Au3Cu [Pm-3m] was studied in r2SCAN+D3(BJ), where its cell volume per atom equals 16.1 Å^3/atom. In experiments on it, the volume is 15.58 Å³/atom (diffraction). Within rVV10, SnTi4S5Se5 [P3m1, no. 156] is found to have a DOS near EF (about ±0.4 eV) of 0.362 states/eV per atom, an isotropic shear modulus μ (Hill approximation) of 21.39 GPa, a polycrystalline Young's modulus (Hill) of 53.95 GPa, a c11 of 114.1 GPa, a c12 of 28.74 GPa and a c13 of 15.63 GPa. ordered Rb0.5K1.5NaAs [P3m1, no. 156] was studied in DFT (LDA), where its calculated Eg (direct) equals 0.245 eV. Within SCAN, Al5Ag [Pmmm, no. 47] is found to have a cell volume per atom of 16.2 Å^3/atom. GaAlMn2LaC [P4mm, no. 99] was studied in DFT-PBEsol, where its formation energy from the elements equals -0.36 eV per atom. Au3Pt2 [R-3m, no. 166] ((0001)-plane biaxial strain: +2%) was studied in DFT-PBEsol, where its calculated bandgap energy equals 0.00 eV. Within DFT-PBEsol, ZnSe [P3m1, no. 156] (in the unit cell of ZnS) (remark: without LO-TO splitting) is found to have a highest-frequency Γ mode without LO–TO splitting of 294 cm⁻¹. In experiments on unstrained ZnSe (zincblende, F-43m), the highest zone-centre phonon is 207 cm⁻¹ (Raman scattering). MgCs2I2Cl2 [I4/mmm, no. 139] was studied in DFT-PBEsol, where its formation energy from the elements equals -1.79 eV per atom. MnFeAl2 [Fm-3m] was studied in PBEsol+DMFT, where its largest paramagnetic-state d-shell local moment at long times equals 2.566 Bohr magnetons and its largest unscreened (instantaneous) d-shell local moment equals 2.926 Bohr magnetons. Within rVV10, orthorhombic PbO ((100)-plane biaxial strain: -0.5%) is found to have an E_strained − E_unstrained of 0.296 meV/atom and an average in-plane stress (tensile positive) of -0.470 GPa. Within DFT-PBEsol, Ti3HfZn4 [P4/mmm] is found to have a minimum optical phonon frequency ω_min at the Γ point (imaginary modes negative) of 83.75 cm⁻¹. Al5C3N [P63mc, no. 186] ((0001)-plane biaxial strain: +2%) was studied in DFT-PBEsol, where its cell volume per atom equals 11.7 Å^3/atom. Measurements on unstrained Al5C3N (P63mc) find a volume of 11.22 Å³/atom (diffraction). Within PBEsol+DMFT, FeC2N2S2 [C2/m] (remark: not the ground state) is found to have a largest paramagnetic-state d-shell local moment at long times of 3.761 Bohr magnetons and a largest unscreened (instantaneous) d-shell local moment of 3.804 Bohr magnetons. In4BAs3Sb2 [Cm] was studied in DFT-r2SCAN, where its minimum optical phonon frequency ω_min at the Γ point (imaginary modes negative) equals 38.61 cm⁻¹. ordered Ta0.5Nb1.5Ru3 [Amm2, no. 38] was studied in DFT-r2SCAN, where its formation energy from the elements equals -0.21 eV per atom. Within r2SCAN+D4, ordered Ga0.2Al0.8N [Imm2, no. 44] is found to have a cell volume per atom of 10.5 Å^3/atom.